Computed values

Calculations on LaSO (Cmce) with PBE+D3(BJ) yield a calculated VBM–CBM gap of 1.47 eV. Experimentally, it has a band gap of 2.56 eV (powder, diffuse reflectance).
Calculations on the (11-20) face of Al3P2As (P3m1) (slab thickness = 7.8 Å) with HSE06@PBE yield a calculated VBM–CBM gap of 1.96 eV.
With DFT-PBEsol, we obtain for the (001) surface of In (Im-3m) (9.5 Å film) a calculated VBM–CBM gap of 0.00 eV. When bulk In (I4/mmm) is measured, the band gap is 0 eV (a metal, no gap).
With DFT-PBEsol, we obtain for the (111) face of bcc iron (slab thickness = 12.1 Å) a calculated VBM–CBM gap of 0.00 eV. As measured, bulk Fe (Im-3m) has a band gap of 0 eV (a metal, no gap).
Calculations on the (110) surface of Ta2VC3 (I4/mmm) (6.5 Å film) with DFT-PBEsol yield a calculated VBM–CBM gap of 0.00 eV.
Calculations on an isolated sheet of antimonselite (antimony selenide) (layer number N = 1) with HSE06@PBE yield a calculated VBM–CBM gap of 1.27 eV. In the lab, bulk Sb2Se3 (Pnma) shows a band gap of 1.2 eV (300 K).
Calculations on ordered KIn0.5Al0.5 (I-4m2) with DFT-PBE yield a calculated VBM–CBM gap of 0.00 eV.
With DFT-PBEsol, we obtain for the (010) face of cadmium antimonide (CdSb) (Pbca) (slab thickness = 8.3 Å) a calculated VBM–CBM gap of 0.57 eV. As measured, bulk CdSb (orthorhombic, Pbca) has a band gap of 0.48 eV.
Calculations on a sheet of Sb2Te3 with PBE0@PBE yield a calculated VBM–CBM gap of 1.79 eV.
With HSEsol, we obtain for the (100) face of ordered Sc0.6In0.4N (C2/m) (slab thickness = 9.2 Å) a calculated VBM–CBM gap of 0.00 eV.
Calculations on ordered Mg0.5Cd0.5Te (P3m1) with DFT-PBE yield a calculated VBM–CBM gap of 1.31 eV.
Calculations on the (010) face of ordered Al0.5In0.25Ga0.25Te0.75Se0.25 (Immm) (slab thickness = 8.8 Å) with DFT-PBEsol yield a calculated VBM–CBM gap of 0.00 eV.
With PW91, we obtain for a (11-20) surface slab of ordered In0.5Ga0.5N (~8 Å thick, indexed on the ordered crystal's axes, outermost In replaced by Al) a calculated VBM–CBM gap of 1.05 eV.
With DFT-PBEsol, we obtain for the (110) face of PtHgSn (F-43m) (slab thickness = 9.1 Å) a calculated VBM–CBM gap of 0.00 eV.
Calculations on a (100) surface slab of tin antimonide (SnSb) (~15 Å thick) with DFT-PBE yield a calculated VBM–CBM gap of 0.00 eV.
With HSE06@PBE, we obtain for the (100) face of SiHfO4 (P4/nbm) (slab thickness = 7.5 Å) a calculated VBM–CBM gap of 5.96 eV. Experiment gives bulk SiHfO4 (amorphous) a band gap of 6.0 eV.